Simulation summary

Calculations on CrIr3 [Pm-3m] with optPBE-vdW yield a DOS within ~0.4 eV of E_F of 0.814 states/eV per atom, a spin polarization near the Fermi level of 37.06 %, a maximum spin magnetic moment on a single atom of 1.742 μ_B, a magnetocrystalline anisotropy per atom (positive favours an easy axis over an easy plane) of 0.000 meV/atom, a magneto-crystalline anisotropy energy (MAE) per volume (positive values favour an easy axis) of 0.000 MJ/m³ and an atomic orbital magnetic moment (most magnetic element) of 0.053 μ_B.
With PBEsol+U, we obtain for orthorhombic WMnO4 [Cmcm] (remark: not the ground state) a net magnetic moment μ of 0.83 Bohr magnetons per atom.
Calculations on M-type LuTaO4 [C2/c] with DFT-r2SCAN yield an atomic volume of 11.8 A^3/atom. When LuTaO4 (P2/c) is measured, the volume is 11.92 Å³/atom (diffraction).
With DFT-HSE06, we obtain for fluorite-type stannic oxide an atomic volume of 10.7 A^3/atom. In the lab, SnO2 (P42/mnm) shows a volume of 11.92 Å³/atom (diffraction).
With PET-OMat-S (machine-learned potential), we obtain for rhombohedral AIS [R-3m] an E_f of -0.36 eV per atom.
With rVV10, we obtain for rhombohedral NbS2H [R3m] a shear modulus (VRH average) of 33.86 GPa, a Young's modulus (Voigt–Reuss–Hill average) of 85.11 GPa, an elastic tensor component C11 of 215.2 GPa, an elastic tensor component C12 of 69.93 GPa, an elastic tensor component C13 of 12.55 GPa and an elastic tensor component C33 of 50.83 GPa.
With DFT-r2SCAN, we obtain for tetragonal Sr2HgSn [P4/mmm] a DOS within ~0.4 eV of E_F of 0.416 states/eV per atom.
Calculations on rhombohedral Hf3Te2Se [R32] with WC (remark: doubtful: it includes the strain energy of another functional's geometry) yield an E_f of -0.88 eV per atom.
Calculations on trigonal TaSeS [P3m1] (periodic 3/3 multilayer) with rev-vdW-DF2 yield an atomic volume of 20.9 A^3/atom.
With SevenNet-0 (machine-learned potential), we obtain for tetragonal aluminium telluride [I41md] an E_f of -0.48 eV per atom. As measured, Al2Te3 (phase not stated) has a formation enthalpy of -78 kcal/mol, or -0.676 eV/atom (298 K, combustion microbomb calorimetry).
With DFT-PBEsol, we obtain for orthorhombic lead hafnate [Amm2] a reciprocal of the direction-averaged inverse hole effective mass of 0.575 m₀.
With BEEF-vdW, we obtain for L12 ZrIr3 [Pm-3m] (remark: doubtful: it includes the strain energy of another functional's geometry) an E_f of -0.74 eV per atom.
Calculations on rhombohedral Pt3Cu2 [R-3m] with EAM (force field) yield an elastic tensor component C44 of 48.19 GPa, a highest zone-center phonon frequency of the computed cell of 247.8 cm-1, a Voigt-Reuss-Hill Poisson ratio ν_VRH of 0.365, a polycrystalline longitudinal sound velocity of 3.848 km/s, an aggregate shear-wave velocity V_S of 1.774 km/s and a Debye temperature (elastic) of 248.6 K.
Calculations on orthorhombic AgRhCo [Pmm2] with DFT-r2SCAN (remark: doubtful: it includes the strain energy of another functional's geometry) yield an E_f of 0.18 eV per atom.
With DFT-r2SCAN, we obtain for TiWSi2O8 [Imm2] (1 + 1 superlattice) (remark: doubtful) a DOS within ~0.4 eV of E_F of 0.293 states/eV per atom and a maximum spin magnetic moment on a single atom of 0.322 μ_B.
With PET-OMat-S (machine-learned potential), we obtain for tetragonal HfMn2AsP [P4/mmm] (periodic 1/1 multilayer) an incompressibility of 185 GPa.